First-principles data

formula  space group  system  theory  remark  volume [Å³ per atom]  lab value
Li$_4$SnH$_4$  I4/m  -  GGA-PBEsol  -  10.3  -
PbPdS$_2$  Imma  at 4 GPa  PET-MAD-S 1.6 (machine-learned potential)  -  20.5  -
Ga$_3$AlAs$_4$  P3m1  under uniaxial strain of +2.4% in the [0001] direction  GFN1-xTB (tight binding)  -  23.8  -
ZrP$_2$  Pnma  under uniaxial strain of -1% in the [010] direction  MACE-MPA-0 (machine-learned potential)  -  16.1  unstrained ZrP2 (Pnma): volume = 16.69 Å³/atom (diffraction)
cubic Laves phase Au$_2$Pb  -  +1.6% isotropic strain within the (001) plane  GGA-PBEsol  doubtful: the k-mesh, or the interpolation on it, may be too coarse  21.2  unstrained Au2Pb (Fd-3m): volume = 20.75 Å³/atom (diffraction)
SnSi$_2$GeO$_8$  P-1  -  MACE-MPA-0 (machine-learned potential)  -  9.5  -
Sr$_2$NbSnO$_6$  P4/mmm  -  GGA-PBEsol  -  13.4  -
ZrSi$_3$O$_8$  P-4m2  -1.5% isotropic strain within the (001) plane  PET-OMAD-S+D3(BJ) (machine-learned potential)  -  19.7  -
alpha-BiI  -  C2/m configuration 2 prior to optimization  PBE+D3(BJ)  -  39.1  volume = 39.31 Å³/atom (diffraction)
IrPt$_2$NiGe$_2$  P-4m2  -  GGA-PBE  -  14.9  -
Ta$_2$Mo$_2$SeTe$_7$  Pm  +1.5% isotropic strain within the (001) plane  r²SCAN+rVV10  -  26.0  -
Hf$_3$ZrN$_4$  Imm2  -  r²SCAN  -  11.6  -